Simulation summary

| Crystal | Symmetry | System | Functional | Remark | Atomic volume [Å³/atom] | lab value |
|---|---|---|---|---|---|---|
| AuCl6Cu | R-3, #148 | - | rev-vdW-DF2 | - | 21.9 | - |
| ordered Nb0.5Ta0.5SiC2 | P3m1, #156 | ε_[11-20] = -1.6%, uniaxial | PET-OMAD-S (machine-learned potential) | - | 12.1 | - |
| BeS (beryllium sulfide) | P-3m1, #164 | - | r²SCAN+D3(BJ) | - | 15.6 | - |
| FrO4Rb2Ta | I-42m, #121 | -1% biaxial strain parallel to (001) | PBEsol | - | 23.3 | - |
| A15 AuZr3 | - | - | SCAN | - | 20.6 | volume 20.64 Å³/atom (diffraction) |
| Ga2Se5 | I4/m, #87 | - | r2SCAN | - | 25.3 | - |
| Zr3C2 | P-3m1 | -1.5% biaxial strain in the (11-20) plane | PBEsol | - | 14.9 | - |
| hexagonal lithium peroxide | P6_3/mmc, #194 | ε_[11-20] = -0.5%, uniaxial | r2SCAN | - | 7.9 | unstrained LiO (P63/mmc): volume 8.47 Å³/atom (diffraction) |
| Sr2RhGaN | P4/mmm | - | r2SCAN | - | 22.2 | - |
| VAu5 | Amm2 | - | r2SCAN | doubtful | 17.2 | - |
| As3CdGeIn2Sb | Cm, #8 | ε_[010] = -1.5%, uniaxial | B3LYP+SOC | - | 29.7 | - |
| BaAsO3 | Fm-3m | - | vdW-DF2 | - | 14.4 | - |
| AuCuLu10 | I4/mmm, #139 | ε_[001] = +1.2%, uniaxial | PET-OMAD-S (machine-learned potential) | - | 25.0 | - |
| Ba2OSnSr | P4/mmm, #123 | - | PET-OMAD-S (machine-learned potential) | - | 30.0 | - |
| Co2Zn2Ge | P-3m1 | -2.4% uniaxial strain along [11-20] | HSE06 | - | 13.2 | - |
| AlMn2V | Fm-3m, #225 | - | SCAN+rVV10 | doubtful | 13.5 | - |
| GePRb | R3m, #160 | - | PET-OMAD-S (machine-learned potential) | - | 26.3 | - |
| Ru3Sb2Ti2 | R3m, #160 | - | PBEsol | - | 16.5 | - |
| SbTiZr | I4/mmm, #139 | - | PET-OMat-S (machine-learned potential) | - | 21.3 | - |
| O8SnZr3 | Cm, #8 | - | PBEsol | - | 14.6 | - |
| KLuTe2 | R-3m, #166 | - | HSE06 | - | 34.7 | - |
| MgOSc3 | Pm-3m, #221 | - | LDA | - | 16.9 | - |
| MoN2Zn | P6_3/mmc, #194 | -0.5% biaxial strain parallel to (0001) | AM05 | - | 9.6 | - |
| Mg5Sc3 | I4/mmm, #139 | - | r2SCAN | - | 22.9 | - |